DFT results

GGA-PBEsol gives As₂EuZn₂ (space group P-3m1, trigonal) a volume of 20.8 Å³/atom.

r2SCAN meta-GGA predicts that CdSO₄ (cadmium sulphate) (space group Cmcm, orthorhombic) has a volume of 12.2 Å³/atom. In the lab, CdSO4 (Pmn21) shows a volume of 12.12 Å³/atom (diffraction).

GGA-PBE predicts that Ga4As3N (space group P-43m) has a volume of 20.2 Å³/atom.

SevenNet-0 (machine-learned potential) predicts that CsCl-type MgY has a volume of 27.5 Å³/atom. Measurements on it find a volume of 27.37 Å³/atom (diffraction).

GGA-PBEsol gives In2GaAlSb4 (space group Pm) a volume of 32.0 Å³/atom.

GGA-PBEsol gives Cd₃Se₄Zn (space group Pc, monoclinic) a volume of 26.7 Å³/atom.

GGA-PBEsol gives Al₅InN₆ (space group C2/m, monoclinic) a volume of 9.1 Å³/atom.

GGA-PBEsol gives alpha-vanadium(V) oxide a volume of 12.6 Å³/atom. Measurements on V2O5 (Pmmn) find a volume of 12.91 Å³/atom (diffraction).

DFT-LDA gives cubic SrTiO3 (space group Pm-3m) a volume of 11.5 Å³/atom. As measured, it has a volume of 11.91 Å³/atom (diffraction).

PBE+D3(BJ) predicts that MoReS₃Se (space group Pmn2₁, orthorhombic) has a volume of 17.6 Å³/atom.

MEAM (force field) gives Co2Cu (space group I4/mmm) a volume of 11.4 Å³/atom.

MACE-MPA-0 (machine-learned potential) gives Ga₂InN₆Sc₃ (space group R3, rhombohedral) a volume of 13.7 Å³/atom.